DFT (r2SCAN) gives Ta<sub>2</sub>Mn<sub>3</sub>Fe (space group P6<sub>3</sub>/mmc) a shear modulus G of 113 GPa and a tensile modulus of 277 GPa.
DFT (r2SCAN) predicts that LaFe<sub>4</sub>Si<sub>2</sub> (space group P6<sub>3</sub>/mmc) has a ρ<sub>calc</sub> of 6.32 g cm⁻³, a formation energy with respect to competing phases of -27 meV per atom, a cohesive energy of 4.98 eV per atom and a DOS at the Fermi level of 0.38 per eV per atom.
hybrid DFT (HSE06) gives antifluorite Mg<sub>2</sub>Si a calculated minimum direct band gap of 2.57 eV. In experiments on it, the smallest direct gap is 2.17 eV (roughly, at 77 K, by reflectivity).
DFT (r2SCAN) gives Mn2NF (space group P4/nmm) a magnetic moment of 0.00 Bohr magnetons per atom.
r2SCAN+U+rVV10 gives Sn (space group P6/mmm) a magnetic moment of 0.00 Bohr magnetons per atom.
DFT (r2SCAN) gives YSc(BO<sub>3</sub>)<sub>2</sub> (space group R-3) a ρ<sub>calc</sub> of 3.83 g cm⁻³, a formation energy with respect to competing phases of 11 meV per atom and a cohesive energy of 7.07 eV per atom.
DFT (r2SCAN) gives Y<sub>3</sub>N (space group P3m1) (remark: the magnetic order is undecided) a largest site-resolved magnetic moment of 0.43 μB, a volume magnetization μ<sub>0M</sub> of 0.16 T, a magnitude of the spin polarisation of the Fermi-level density of states of 15 % and an energy of the lowest non-ferromagnetic order relative to the ferromagnetic state of 0.0 meV per magnetic atom.
DFT (r2SCAN) gives Sc<sub>2</sub>MnFeRu<sub>2</sub> (space group Ama2) a V/N of 15.8 Å³ per atom.
r2SCAN+rVV10 predicts that CuNi<sub>4</sub>Se<sub>5</sub> (space group Cmc2<sub>1</sub>) has a largest site-resolved magnetic moment of 0.57 μB, a volume magnetization μ<sub>0M</sub> of 0.00 T, a magnitude of the spin polarisation of the Fermi-level density of states of 0.00 % and an energy of the lowest non-ferromagnetic order relative to the ferromagnetic state of -8 meV per magnetic atom.
r2SCAN+rVV10 gives Cu3ScO3 (space group Pnna) a ρ<sub>calc</sub> of 5.68 g cm⁻³, a formation energy with respect to competing phases of 69 meV per atom and a cohesive energy of 5.27 eV per atom.
r2SCAN+rVV10 predicts that Au<sub>2</sub>IrWSe<sub>6</sub> (space group P3) has a V/N of 22.9 Å³ per atom.
DFT (r2SCAN) gives BaVAg<sub>6</sub> (space group P4/nmm) a V/N of 21.4 Å³ per atom.